ErLaCl6 in P-3 was studied in r2SCAN+rVV10 (remark: 4f moments left out), where its magnetic moment per atom equals 0.00 μ_B/atom.
Cu3RbS2 in C2/m was studied in r2SCAN meta-GGA, where its magnetic moment per atom equals 0.00 μ_B/atom.
Within r2SCAN meta-GGA, GeSi3O8 in P3221 is found to have a magnetic moment per atom of 0.00 μ_B/atom.
Within r2SCAN+rVV10, ZrCaF6 in P-31c is found to have a magnetic moment per atom of 0.00 μ_B/atom.
Within r2SCAN meta-GGA, Al2AcYO6 in R32 is found to have a magnetic moment per atom of 0.00 μ_B/atom.
Nb10Ge7 in P-31m was studied in r2SCAN meta-GGA, where its magnetic moment per atom equals 0.00 μ_B/atom.
Cu2ThSi2 in I4/mmm was studied in r2SCAN meta-GGA, where its magnetic moment per atom equals 0.00 μ_B/atom.
3R-RhAgO2 was studied in r2SCAN meta-GGA, where its magnetic moment per atom equals 0.00 μ_B/atom.
Within r2SCAN meta-GGA, K2NiH4 in I4/mmm is found to have a magnetic moment per atom of 0.00 μ_B/atom.
Within r2SCAN meta-GGA, marcasite-type NiSb2 is found to have a magnetic moment per atom of 0.00 μ_B/atom.
La5SbAs4 in P4/nmm was studied in r2SCAN+rVV10, where its magnetic moment per atom equals 0.00 μ_B/atom.
Within r2SCAN meta-GGA, Na2CsPO4 in Cmcm is found to have a magnetic moment per atom of 0.00 μ_B/atom.
Within r2SCAN meta-GGA, Bi8Sm3LaO18 in P1 (remark: 4f moments left out) is found to have a magnetic moment per atom of 0.00 μ_B/atom.
Within r2SCAN meta-GGA, Li3SbO4 in P2/c is found to have a magnetic moment per atom of 0.00 μ_B/atom.
Within r2SCAN meta-GGA, Ru2CoDyB2 in Cmmm (remark: 4f moments left out; the magnetic order is undecided) is found to have a magnetic moment per atom of 0.17 μ_B/atom.
Within DFT (PBE), Mg2Nb3Si3 in P63/mcm is found to have a magnetic moment per atom of 0.00 μ_B/atom.
Within r2SCAN meta-GGA, PdMg3Ge4O12 in P1 is found to have a magnetic moment per atom of 0.00 μ_B/atom.
Pt4BaK in F-43m was studied in DFT (PBE), where its magnetic moment per atom equals 0.00 μ_B/atom.
Within r2SCAN meta-GGA, CaNi3Zn2 in P6/mmm is found to have a magnetic moment per atom of 0.00 μ_B/atom.
Tl3AsS4 in I-43m was studied in r2SCAN+rVV10, where its magnetic moment per atom equals 0.00 μ_B/atom.
Within r2SCAN meta-GGA, Al9Co2Eu in P6/mmm is found to have a magnetic moment per atom of 0.58 μ_B/atom.
Within r2SCAN+rVV10, MoVNaO6 in P21/m is found to have a magnetic moment per atom of 0.00 μ_B/atom.
BaNaH3 in R-3c was studied in r2SCAN meta-GGA, where its magnetic moment per atom equals 0.00 μ_B/atom.
Within r2SCAN meta-GGA, M'-TaGdO4 is found to have a magnetic moment per atom of 0.00 μ_B/atom. In experiments on TaGdO4 (C2/c), the saturation moment per atom is 1.147 μB (powder, saturating magnetisation at 2 K and 9 T).